Formula & Space group & System & experiment & Method & Remark & Result \\
\hline
LiTaSe3 & R3c & - & - & DFT-PBEsol & doubtful & mean electronic relative permittivity 21.99; long-wavelength refractive index (mean over directions) 4.689 \\
WAs & Cmcm & -3% biaxial strain in the (001) plane & - & DFT (r2SCAN) & - & theoretical band gap 0.00 eV \\
Zr3Co2NiSi3 & P3m1 & - & - & MACE-MPA-0 (machine-learned potential) & - & volume 16.8 Å³ per atom \\
Sn3Zn3Se4Te2 & P3m1 & - & - & SevenNet-0 (machine-learned potential) & - & volume 31.5 Å³ per atom \\
LaSnO2Br & I4mm & - & - & DFT-PBEsol & - & elastic Debye temperature 269.8 K \\
Rb2SnSe2O8 & R-3m & - & - & GW (G₀W₀@HSE06) & - & theoretical band gap 5.83 eV \\
NaSeO4 & P-1 & - & - & PBEsol+D3 & - & theoretical smallest direct gap 3.143 eV \\
Mo2Ir3Co3 & Pm & - & - & PET-OMat-S (machine-learned potential) & - & bulk modulus 270 GPa \\
HgBr & I4/mmm & - & - & HSE06+D3 & - & theoretical smallest direct gap 3.576 eV; hole mass (harmonic mean over directions) 1.322 m_e \\
Sn2Cd3Hg3Se2Te6 & P1 & - & - & DFT-PBEsol & - & formation energy -0.22 eV per atom \\
TiPdNi4 & F-43m & - & - & DFT (r2SCAN) & - & lattice constant a 6.595 Å; density 9.008 g/cm³; mean distance to the nearest neighbour 2.463 Å; shortest distance from Ti to its first shell of neighbours 2.735 Å; longest distance from Ti to its first shell of neighbours 2.856 Å \\
Rh5Ni3 & Cmmm & - & - & DFT-PBEsol & - & density of states within about 0.2 eV of the Fermi level 1.700 states/eV per atom; spin polarisation near the Fermi level -2.43 %; largest spin moment on one atom 0.543 μB \\
Ti5Al2CN2 & R-3m & - & - & hybrid DFT (HSE06) & - & theoretical band gap 0.00 eV \\
NaLi3PtO4 & P1 & Cm order with 38% unlike pairs & - & r2SCAN+rVV10 & - & energy relative to the Cm order with 58% unlike pairs 63.03 meV/atom \\
HgCdSTe & R3m & - & - & DFT (r2SCAN) & - & density 6.427 g/cm³; mean distance to the nearest neighbour 2.626 Å; lattice constant a 4.422 Å; lattice constant c 21.64 Å; mean distance from the Cd site to its first shell of neighbours 2.530 Å \\
Ba4GaTaO8 & Cmmm & - & - & DFT (r2SCAN) & doubtful & electron effective mass 0.54 electron masses \\
hexagonal-diamond germanium & P6_3/mmc & - & highest zone-centre phonon 299 cm⁻¹ (4-layer polytype, powder, Raman) & DFT-PBEsol & without LO-TO splitting & highest zone-center phonon 285 cm⁻¹ \\
Al2NP & R3m & - & - & PBEsol+D3 & - & formation energy -0.78 eV per atom \\
Hf2CoCu3Al2 & P3m1 & - & - & MACE-MPA-0 (machine-learned potential) & - & formation energy -0.38 eV per atom \\
HoFe3Cu2 & P6/mmm & - & - & MVS & - & density of states within about 0.2 eV of the Fermi level 0.939 states/eV per atom; spin polarisation near the Fermi level -61.63 %; largest spin moment on one atom 3.739 μB \\
C10H6O6 & C2/c & P = 3 GPa & - & HSE06+D3(BJ) & - & theoretical smallest direct gap 3.220 eV; hole mass (harmonic mean over directions) 1.998 m_e \\
scheelite lutetium niobate & - & - & - & SevenNet-l3i5 (machine-learned potential) & - & volume 12.2 Å³ per atom \\
LaZrPt2Ge2 & P-3m1 & - & - & vdW-DF2 & - & formation energy -0.91 eV per atom \\
Sr2Zn3Al & P-6m2 & - & - & PET-OMAD-S (machine-learned potential) & - & elastic constant C44 24.58 GPa; Poisson's ratio (Hill average) 0.291; longitudinal speed of sound in a polycrystal 3.651 km/s; transverse speed of sound in a polycrystal 1.982 km/s; elastic Debye temperature 226.2 K \\